Computed values

CaAgSn<sub>2</sub> in P4/nmm, No. 129 by GGA-PBEsol (remark: without LO-TO splitting) => top zone-centre optical mode 200 cm⁻¹
BaSb<sub>4</sub>O<sub>6</sub> in P4/mmm, No. 123 by r2SCAN+rVV10 (remark: doubtful: it includes the strain energy of another functional's geometry) => formation energy -1.5 eV per atom
CsNaBr<sub>2</sub> in P4/nmm, No. 129, +1.5% (001) biaxial strain, out-of-plane dimension fixed by optB88-vdW => calculated band gap 3.9 eV
Au<sub>6</sub>In<sub>5</sub>Bi in R32, No. 155, +4.5% uniaxial deformation along [1-100] by GGA-PBEsol (remark: doubtful) => E<sub>strained</sub> − E<sub>unstrained</sub> 6.046 meV atom⁻¹
SrCoIn in Pnma, No. 62, using the SrIrIn cell parameters by r²SCAN => Debye temperature Θ<sub>D</sub> from the average sound velocity 188.3 K
ZrCoGe in Pnma, No. 62 by PET-OMAD-S (machine-learned potential) => V/N 15 A^3/atom
Eu<sub>2</sub>H<sub>3</sub>F in P-3m1, No. 164 by PBEsol+SOC => electronic density of states near the Fermi level (within about 0.2 eV) 0.309 states/eV per atom, highest spin moment of any atom 6.579 μB, maximum absolute local orbital moment 0.172 μB
CsGaTe2 in Ama2 by HSE => V/N 48 A^3/atom [experiment: CsGaTe2 (C2/c): volume = 38.40 Å³/atom (diffraction)]
SrCaIrPtSn4 in Amm2, +0.5% biaxial strain in the (001) plane by GGA-PBEsol => V/N 23 A^3/atom
CaHgGe in P6<sub>3</sub>/mmc, No. 194 by LDA (VWN) => calculated band gap 0.0 eV
WRu6Al5 in Cmmm by GGA-PBEsol => compression modulus 240 GPa
SnGe<sub>3</sub>Se<sub>3</sub>Te in Pm, No. 6 by rev-vdW-DF2 => V/N 26 A^3/atom
GeSiO<sub>4</sub> in C222<sub>1</sub>, No. 20, +0.5% (010) biaxial strain by PET-OMat-S (machine-learned potential) => V/N 15 A^3/atom
MnFeNi<sub>4</sub>Ga<sub>2</sub> in P4/mmm, No. 123, +3% uniaxial deformation along [001], cell otherwise fixed by HSE (remark: doubtful: it relaxed to a cell whose proportions differ from the given one's by over 8%) => calculated band gap 0.0 eV
ZrAg<sub>2</sub>Ga in Fm-3m, No. 225 by HSE => calculated band gap 0.0 eV
BaSbO<sub>3</sub> in Pm-3m, No. 221, at 2 GPa by GGA-PBEsol => Voigt-Reuss-Hill Poisson ratio ν<sub>VRH</sub> 0.277, aggregate compressional wave velocity V<sub>P</sub> 6.029 km/s, aggregate shear-wave velocity V<sub>S</sub> 3.347 km/s, Debye temperature Θ<sub>D</sub> from the average sound velocity 450.9 K
bcc W, -0.75% uniaxial deformation along [111] by EAM (force field) => E<sub>strained</sub> − E<sub>unstrained</sub> 1.174 meV atom⁻¹, uniaxial stress σ (positive in tension) -3.309 GPa
YKCs2Br6 in Fm-3m, cubic by r²SCAN (remark: doubtful) => hole eff. mass (directional harmonic avg.) 1.797 m0
Fe<sub>3</sub>CoPdMn in P3m1, No. 156, at 10 GPa by HSE => calculated band gap 0.0 eV
ZrAlGe in Cmcm, No. 63 by PET-OMat-S (machine-learned potential) => formation energy -0.6 eV per atom
WRu2Pt in Amm2, -3% biaxial strain in the (001) plane by GGA-PBEsol => electronic density of states near the Fermi level (within about 0.2 eV) 0.734 states/eV per atom, E<sub>strained</sub> − E<sub>unstrained</sub> 44.11 meV atom⁻¹, mean in-plane stress σ<sub>∥</sub> (positive = tensile) -17.31 GPa
V<sub>2</sub>Pt<sub>3</sub> in Immm, No. 71, at 3 GPa by r²SCAN => V/N 14 A^3/atom
CaYSe<sub>2</sub> in P6<sub>3</sub>/mmc, No. 194 by HSE => electronic density of states near the Fermi level (within about 0.2 eV) 0.317 states/eV per atom
GaBP<sub>2</sub> in P-4m2, No. 115, using the GaBAs<sub>2</sub> cell parameters by r²SCAN => arithmetic mean of the Voigt and Reuss shear moduli 71.43 GPa, Young's modulus (Voigt–Reuss–Hill average) 155.1 GPa, elastic stiffness constant C<sub>11</sub> 157.8 GPa, elastic stiffness constant C<sub>12</sub> 4.94 GPa, elastic stiffness constant C<sub>13</sub> 18.91 GPa